Computed values

r²SCAN+D3(BJ) run on HfSe₂TaTe₂ in No. 10, ultrathin sheet, thickness 1 layer finished: electron work function = 4.63 eV
DFT-HSE06 run on ordered MoSSe₀.₅Te₀.₅, ultrathin sheet (remark: doubtful) finished: electron affinity (EA) = 3.47 eV
DFT (LDA) run on ordered Cs₀.₅Rb₀.₅CaH₃ in No. 225 finished: volume per atom = 17.5 A^3/atom
DFT-r2SCAN run on Ag₂AuPt(112̄0) surface in No. 187, thickness t = 4.2 Å finished: electron work function = 4.74 eV
PBEsol+DMFT run on CrHf₂Rh(110) surface in No. 123, thickness t = 9.0 Å finished: maximum long-time d-shell magnetic moment in the paramagnetic phase = 3.375 μB, largest instantaneous d-shell magnetic moment = 3.647 μB
HISS run on MnPt3O8, sheet finished: electron affinity (EA) = 5.51 eV
AM05 run on yttrium orthoscandate in No. 74, Ba-on-Y substitution, Ba doping level: 12.5% finished: net spin magnetic moment per cell = 0.926 μB, maximum site-projected spin moment = 0.377 μB
MACE-MPA-0 (machine-learned potential) run on MgBe2N2 in P-3m1 finished: volume per atom = 7.6 A^3/atom [expt.: volume = 7.70 Å³/atom (diffraction)]
DFT-r2SCAN run on Au₂Nb in No. 191, Sn-on-Au substitution, 1 out of 18 finished: lattice parameter a = 4.665 angstrom, unit-cell edge length c = 2.773 angstrom, doped-site bond distance d_avg, averaged over the 11 nearest neighbours = 2.922 angstrom, atomic volume change ΔΩ/Ω0 = 1.224 %
DFT (LDA) run on Ag₃FSe₃Te in No. 160 (remark: doubtful: it includes the strain energy of another functional's geometry) finished: formation energy per atom = -0.16 eV atom⁻¹
DFT (LDA) run on O₄SnV(110) surface in No. 109, thickness t = 9.2 Å finished: net magnetic moment μ = 0.13 Bohr magnetons per atom
N12 run on Bi₃S₆Sb(100) surface in No. 36, thickness t = 10.9 Å (remark: doubtful: the cells may differ in a second way, such as a distortion that only some of them made, so their differences needn't come from the stated change) finished: electron affinity (EA) = 3.22 eV